Simulation summary

compound; symmetry; system; functional; remark; result; experimental value
monoclinic MoNbMn₂O₈; Pm; -; DFT (PBE); -; spin polarization near E_F 15.06 %; -
hexagonal Co₆NbGe₃Si₃; P6mm; +4.5% shear deformation between [0001] and [1-100]; r2SCAN meta-GGA; -; computed band gap 0.00 eV; -
PdNiGeSi; Pm; -3% uniaxial strain along [100], other dimensions held; PET-OMat-S (machine-learned potential); -; "elastic strain energy 8.608 meV atom⁻¹; uniaxial stress (tension positive) -6.660 GPa"; -
MnFeCoPd; P4mm; -; r2SCAN meta-GGA; -; "mean density of states in a window of roughly ±0.2 eV centred on E_F 0.644 states/eV per atom; mean carrier speed at the Fermi energy 3.440 10⁵ m/s; spin polarization near E_F -55.69 %; maximum site-projected spin moment 3.532 Bohr magnetons"; -
L12 Fe₃Ge; -; -; DFT (PBE); -; "mean density of states in a window of roughly ±0.2 eV centred on E_F 0.736 states/eV per atom; mean carrier speed at the Fermi energy 2.481 10⁵ m/s; spin polarization near E_F -54.53 %; maximum site-projected spin moment 2.181 Bohr magnetons"; ordered moment 2.2 μB (for Fe, by magnetisation measurements)
theta-TaN; -; under uniaxial strain of +0.8% in the [1-100] direction; DFT (PBEsol); without LO-TO splitting; highest phonon wavenumber at q = 0 (without LO–TO splitting) 550 cm-1; -
rhombohedral ZnGeN₂; R3m; +0.75% shear deformation between [11-20] and [1-100]; DFT (PBE); -; "elastic strain energy 0.151 meV atom⁻¹; shear stress 0.570 GPa"; -
monoclinic NiCo₃C₂; Pm; +2.4% equibiaxial strain in (001); RPBE; -; "mean density of states in a window of roughly ±0.2 eV centred on E_F 0.726 states/eV per atom; elastic strain energy 9.556 meV atom⁻¹; average in-plane stress (σ_xx + σ_yy)/2 (tensile > 0) 6.249 GPa"; -
fluorite-type CoSi₂; Fm-3m; under uniaxial strain of +1% in the [111] direction; DFT-LDA; -; "mean density of states in a window of roughly ±0.2 eV centred on E_F 0.334 states/eV per atom; mean carrier speed at the Fermi energy 7.646 10⁵ m/s; elastic strain energy 1.059 meV atom⁻¹; uniaxial stress (tension positive) 2.622 GPa"; -
tetragonal PbGaPt₆; P4/mmm; +1.5% equibiaxial strain in (100); PET-OMat-S (machine-learned potential); -; atomic volume 16.6 A^3/atom; -
monoclinic GaInY₆N₈; C2/m; under uniaxial strain of -1.6% in the [010] direction; MACE-MPA-0 (machine-learned potential); -; atomic volume 13.8 A^3/atom; -
rhombohedral V₃ZnO₇; R-3; -; PBE+U; -; maximum site-projected spin moment 1.000 Bohr magnetons; -
rhombohedral PbCs₂Cl₃I₃; R3m; -; PET-OMat-S (machine-learned potential); -; atomic volume 43.8 A^3/atom; -
LuTaO4; P21; -; DFT (PBE); doubtful; m_e* 2.03 m₀; -
trigonal AlIn₂Sb₃; P-3m1; -; r²SCAN+SOC; -; incompressibility 57 GPa; -
GaTe; -; two-dimensional (2D) nanosheet, in-plane ε_xx = ε_yy = +2.4%; DFT (PBEsol); -; lowest Γ-point phonon frequency excluding acoustic modes (imaginary reported as negative) 40.35 cm-1; -
trigonal Sn₂Fe₆Ti₃C; P-3m1; -; PET-OMat-S (machine-learned potential); -; heat of formation 0.03 eV per atom; -
tetragonal Cu₃Ag₂Pt; P4mm; -; EAM (force field); doubtful: it relaxed to a cell whose proportions differ from the given one's by over 8%; lowest Γ-point phonon frequency excluding acoustic modes (imaginary reported as negative) 57.72 cm-1; -
cubic ScGe₂TaO₆; Fm-3m; -; DFT-LDA; -; "unit-cell edge length a 7.890 Å; density ρ 6.316 g/cc; ⟨d_NN⟩ 2.117 Å"; -
V2O5; C2/c; on the lattice of Nb2O5; BLYP; -; computed band gap 2.17 eV; unstrained V2O5 (orthorhombic Pmmn): optical gap 2.08 eV (powder, 300 K, UV-vis diffuse reflectance)
monoclinic PbMn₄Pr₃O₁₂; Pm; -; PBE+U; -; atomic volume 12.2 A^3/atom; -
rutile GeO2; P42/mnm; at 12 GPa; PET-MAD-S 1.6 (machine-learned potential); -; atomic volume 8.9 A^3/atom; GeO2 (P42/mnm) at ambient pressure: volume 9.22 Å³/atom (diffraction)
Ti3IrSi4; Pm; -0.5% biaxial strain in the (001) plane; MACE-MPA-0 (machine-learned potential); -; "elastic strain energy 0.430 meV atom⁻¹; average in-plane stress (σ_xx + σ_yy)/2 (tensile > 0) -0.963 GPa"; -
L12 Au3Ni; Pm-3m; at 4 GPa; PET-OMat-S (machine-learned potential); -; atomic volume 15.8 A^3/atom; -